We ran PBEsol on a (112̄0)-oriented wurtzite ZnTe surface [#186] (8.6 Å film) and found that its electron affinity is 3.2 eV. Experiment gives ZnTe (F-43m) an electron affinity of 3.53 eV. We ran TPSS on a (100)-oriented GaAl₄Sb₅ surface [#44] (8.7 Å film) and found that its electron affinity is 4.0 eV. We ran PBEsol on a (100)-oriented HfTiO₄ surface [#5] (4.8 Å film) and found that its electron affinity is 4.1 eV. When a (110)-oriented zinc blende InP surface [#216] (4.2 Å film) is calculated with HSE06@PBE, the electron affinity is 3.4 eV. Experiment gives the (110) surface of InP (F-43m) an electron affinity of 4.4 eV ((110) face, derived from the photoelectric threshold).